InBF4 (Pnma): theory against experiment

Volume. In the lab it is 16.09 Å³/atom (diffraction). Calculations give 14.75 Å³/atom with r2SCAN+rVV10 and 15.4 Å³/atom with r²SCAN.